Computed values

CuLi<sub>3</sub>Cl<sub>4</sub> (R3m) by vdW-DF2 => hole mass (harmonic mean over directions) 2.283 m_e
ordered In<sub>0.25</sub>Ga<sub>0.75</sub>N (Amm2), +2% biaxial strain in the (001) plane by r2SCAN => calculated smallest direct gap 1.125 eV; vs experiment: In0.25Ga0.75N (alloy, wurtzite, P63mc): band gap 2.71 eV (film, spectroscopic ellipsometry)
Sn<sub>2</sub>TiSrBa<sub>2</sub>O<sub>9</sub> (P-3m1) by r2SCAN-L => volume 13.5 Å³/atom
GaAuCaSr (R3m) by PBEsol => lowest optical phonon at the zone centre (negative if imaginary) 76.61 cm⁻¹, resistivity from phonons at 300 K (in the basal plane) 28.94 μΩ cm, resistivity from phonons at 300 K (along c) 54.30 μΩ cm, electron-phonon coupling constant λ 0.427, electrons' mean free path at 300 K 6.030 nm
Mg4Si3GeN8 (P1), +1.2% uniaxial strain along [010] by PET-OMAD-S+D3(BJ) (machine-learned potential) => volume 10.8 Å³/atom
AuPd (Pmmn) by vdW-DF3-opt1 => density of states within about 0.2 eV of the Fermi level 0.929 states/eV per atom
Cd5SSeTe3 (R3m) by r2SCAN => formation energy -0.62 eV/atom
Cd<sub>2</sub>Ti (P6/mmm) by optB88-vdW => net magnetic moment 0.00 μB/atom
ordered HfSb<sub>0.25</sub>As<sub>0.75</sub>Bi (I4mm) by revTPSS (remark: doubtful: it includes the strain energy of another functional's geometry) => energy of mixing from HfAsBi and HfSbBi in the P4/nmm structure 22.50 meV/atom
AgNbZr<sub>2</sub> (P4/mmm) by PBEsol (remark: without LO-TO splitting) => highest zone-center phonon frequency 201 cm-1
SnCdSb<sub>2</sub> (I-42d) by PBEsol (remark: without LO-TO splitting) => highest zone-center phonon frequency 177 cm-1
Al<sub>3</sub>GaIn<sub>2</sub>N<sub>6</sub> (P31m) by WC (remark: doubtful: it includes the strain energy of another functional's geometry) => formation energy -0.92 eV/atom
AuCaSb (P6<sub>3</sub>mc) by HSE06 => lowest optical phonon at the zone centre (negative if imaginary) 46.33 cm⁻¹
Ba2CuAgO3 (Cm) by r2SCAN => mean electronic relative permittivity 4.241, long-wavelength refractive index (mean over directions) 2.059
PbCoFeTa (F-43m) by HSE06 => density of states within about 0.2 eV of the Fermi level 0.582 states/eV per atom, spin polarisation near the Fermi level -67.29 %, shear modulus (Hill average) 67.22 GPa, Young's modulus (Hill average) 169.8 GPa, elastic constant C11 181.1 GPa, elastic constant C12 88.53 GPa
TiCu3 (Pmmn) by HSE12 => calculated band gap 0.00 eV
D03 Fe<sub>3</sub>Ge, +2.4% uniaxial strain along [111], other dimensions held by PBEsol => calculated band gap 0.00 eV
AgNCO (Cmcm) by HSE06+D3 => calculated band gap 3.59 eV; vs experiment: optical gap 4.0 eV (optical)
YCu2Si2 (I4/mmm) by PET-OMat-S (machine-learned potential) => formation energy -0.60 eV/atom
R-niobium pentoxide, -1% uniaxial strain along [001] by r2SCAN => lowest optical phonon at the zone centre (negative if imaginary) 121.6 cm⁻¹, mean electronic relative permittivity 4.827, long-wavelength refractive index (mean over directions) 2.197; vs experiment: unstrained Nb2O5 (B, C2/c): refractive index 2.64 (at 632.8 nm)
La<sub>2</sub>MgN<sub>2</sub> (I4/mmm) by r2SCAN+D3(BJ) => density of states within about 0.2 eV of the Fermi level 0.343 states/eV per atom
CaCuRuSi2 (I-4m2) by PBEsol => lowest optical phonon at the zone centre (negative if imaginary) 160.5 cm⁻¹
AgSr<sub>2</sub>LiO<sub>4</sub> (P4/mmm), +3% uniaxial strain along [001], other dimensions held by TASK => calculated smallest direct gap 1.465 eV
rhombohedral lanthanum ferrite (R-3c), -3% uniaxial strain along [0001], other dimensions held by HSE06 (remark: doubtful) => calculated band gap 1.66 eV